{"formula": "CuIn4MnSe8", "sg": "R3m, no. 160", "xc": "r2SCAN meta-GGA", "average DOS within approximately ±0.4 eV of the Fermi level [states/eV per atom]": 0.190, "near-EF spin polarization [%]": 75.90, "largest local magnetic moment (spin contribution) [μB]": 4.206}
{"formula": "Nb4TiC3", "sg": "P6_3/mmc, no. 194", "case": "at a pressure of 8 GPa", "xc": "GAM", "average DOS within approximately ±0.4 eV of the Fermi level [states/eV per atom]": 0.669}
{"formula": "Ga2In2B2AsSb5", "sg": "Pmm2, no. 25", "case": "at a pressure of 4.5 GPa", "xc": "WC", "average DOS within approximately ±0.4 eV of the Fermi level [states/eV per atom]": 0.069}
{"formula": "Fe3Pt12Al", "sg": "P4/mmm, no. 123", "case": "under biaxial strain of +2.25% in the (001) plane, other dimensions fixed", "xc": "HSE06 hybrid DFT", "average DOS within approximately ±0.4 eV of the Fermi level [states/eV per atom]": 0.420, "near-EF spin polarization [%]": -9.27, "largest local magnetic moment (spin contribution) [μB]": 3.940}
{"formula": "Sc6SnGeS4", "sg": "C2/m", "case": "-2% uniaxial strain along [010]", "xc": "HSE06 hybrid DFT", "average DOS within approximately ±0.4 eV of the Fermi level [states/eV per atom]": 0.405}
{"formula": "Nb6MoRu", "sg": "Pmmm, no. 47", "xc": "DFT (PBEsol)", "average DOS within approximately ±0.4 eV of the Fermi level [states/eV per atom]": 0.734, "relative energy E_rel (reference: I4/mmm ordering) [meV per atom]": 1.669}
{"formula": "Cs2NiH5", "sg": "P4/mmm, no. 123", "xc": "DFT (PBEsol)", "average DOS within approximately ±0.4 eV of the Fermi level [states/eV per atom]": 0.113, "arithmetic mean of the Voigt and Reuss shear moduli [GPa]": 13.46, "isotropic Young's modulus in the Voigt–Reuss–Hill (VRH) scheme [GPa]": 33.18, "single-crystal elastic constant C11 [GPa]": 45.07, "single-crystal elastic constant C12 [GPa]": 2.12, "single-crystal elastic constant C13 [GPa]": 12.63}
{"formula": "CrMo2O8", "sg": "P-3m1, no. 164", "case": "same cell size and shape as WMo2O8", "xc": "r²SCAN+rVV10", "average DOS within approximately ±0.4 eV of the Fermi level [states/eV per atom]": 0.308, "near-EF spin polarization [%]": 99.17, "largest local magnetic moment (spin contribution) [μB]": 2.060}
{"formula": "WSn3S2Se6", "sg": "P3m1, no. 156", "xc": "r²SCAN+rVV10", "average DOS within approximately ±0.4 eV of the Fermi level [states/eV per atom]": 0.198}
{"formula": "Zr2TeSe", "sg": "Pmc2_1, no. 26", "xc": "r2SCAN meta-GGA", "average DOS within approximately ±0.4 eV of the Fermi level [states/eV per atom]": 0.395}
{"formula": "PtSn2V2S10", "sg": "P-3m1, no. 164", "xc": "rev-vdW-DF2", "remark": "doubtful: the average over energy may be far from the value at the Fermi level itself, and can even change the other way", "average DOS within approximately ±0.4 eV of the Fermi level [states/eV per atom]": 0.379}
{"formula": "Mn3Sn2", "sg": "Pnma", "case": "+5.4% shear strain between [100] and [010]", "expt.": "unstrained Mn3Sn2 (Pnma): ordered moment = 2.3 μB (powder, for Mn, neutron diffraction at low temperature)", "xc": "HSE06 hybrid DFT", "average DOS within approximately ±0.4 eV of the Fermi level [states/eV per atom]": 0.347, "near-EF spin polarization [%]": -9.95, "largest local magnetic moment (spin contribution) [μB]": 4.370}
{"formula": "Pd9CuSn2", "sg": "P4/mmm, no. 123", "xc": "BLYP", "average DOS within approximately ±0.4 eV of the Fermi level [states/eV per atom]": 0.764}
{"formula": "Fe2ZnGa", "sg": "I4/mmm, no. 139", "xc": "HSE06 hybrid DFT", "average DOS within approximately ±0.4 eV of the Fermi level [states/eV per atom]": 0.257, "largest local magnetic moment (spin contribution) [μB]": 2.920}
{"formula": "Ba3Fe2CuO8", "sg": "Pmmm", "xc": "MS0", "average DOS within approximately ±0.4 eV of the Fermi level [states/eV per atom]": 0.170, "near-EF spin polarization [%]": 10.32, "largest local magnetic moment (spin contribution) [μB]": 3.506}
{"formula": "TaNb6WC4", "sg": "P3m1, no. 156", "case": "(0001) in-plane biaxial strain of -1%", "xc": "HSE06 hybrid DFT", "average DOS within approximately ±0.4 eV of the Fermi level [states/eV per atom]": 0.274, "energy relative to the unstrained structure [meV per atom]": 4.771, "mean in-plane stress σ∥ (positive = tensile) [GPa]": -5.693}
{"formula": "NbMo3Se6Te2", "sg": "P3m1, no. 156", "case": "(0001) in-plane biaxial strain of +1.6%", "xc": "rev-vdW-DF2", "remark": "doubtful: the average over energy may be far from the value at the Fermi level itself, and can even change the other way", "average DOS within approximately ±0.4 eV of the Fermi level [states/eV per atom]": 0.258}
{"formula": "Ta2Nb2Ru5Co", "sg": "Cm, no. 8", "case": "ordered Cm structure with 80% unlike-atom pairs", "xc": "HSE06 hybrid DFT", "average DOS within approximately ±0.4 eV of the Fermi level [states/eV per atom]": 0.313}
{"formula": "NbSn4S6Se4", "sg": "P3m1, no. 156", "xc": "optB86b-vdW", "average DOS within approximately ±0.4 eV of the Fermi level [states/eV per atom]": 0.199}
{"formula": "Fe13Ge3", "sg": "Pm-3m, no. 221", "case": "under biaxial strain of +1.5% in the (001) plane, other dimensions fixed", "xc": "r2SCAN meta-GGA", "average DOS within approximately ±0.4 eV of the Fermi level [states/eV per atom]": 0.632, "near-EF spin polarization [%]": -44.73, "largest local magnetic moment (spin contribution) [μB]": 2.902}
{"formula": "Zr2TiPtSe8", "sg": "P2/m, no. 10", "case": "at a pressure of 4 GPa", "xc": "HSE06+D3(BJ)", "average DOS within approximately ±0.4 eV of the Fermi level [states/eV per atom]": 0.077}
{"formula": "CeIr3", "sg": "R-3m, no. 166", "xc": "DFT (PBEsol)", "average DOS within approximately ±0.4 eV of the Fermi level [states/eV per atom]": 1.498}
{"formula": "TiV3Te8", "sg": "R-3m, no. 166", "case": "++− spin pattern", "xc": "rVV10", "average DOS within approximately ±0.4 eV of the Fermi level [states/eV per atom]": 0.769, "near-EF spin polarization [%]": 14.78, "largest local magnetic moment (spin contribution) [μB]": 1.296, "energy relative to the ferromagnetically initialized solution [meV per V atom]": 18.44}
{"formula": "MnFe2Pd2Ni7", "sg": "Pmm2, no. 25", "xc": "r2SCAN meta-GGA", "average DOS within approximately ±0.4 eV of the Fermi level [states/eV per atom]": 0.567, "near-EF spin polarization [%]": -50.14, "largest local magnetic moment (spin contribution) [μB]": 3.712}